SrTiO3 (Amm2), neutral O vacancy (5-fold site), 30-atom cell
functional: DFT-PBE
remark: doubtful
net spin moment of the cell: 0.224 μB
largest spin moment on one atom: 0.043 μB

boron arsenide (P3m1), 2D sheet, 3 layers
functional: PW91
calculated smallest direct gap: 0.572 eV
experiment: bulk BAs (zinc blende, F-43m): smallest direct gap 4.12 eV (300 K, spectroscopic ellipsometry)

Ni-Cu compound NiCu<sub>3</sub> (C2/m)
functional: DFT (LDA)
density of states within about 0.2 eV of the Fermi level: 0.506 states/eV per atom
mean Fermi velocity: 5.156 10⁵ m/s

Na4SnS4 (P-421c), (001) surface, 3.5 Å film
functional: HSE06@PBE
electron affinity: 3.27 eV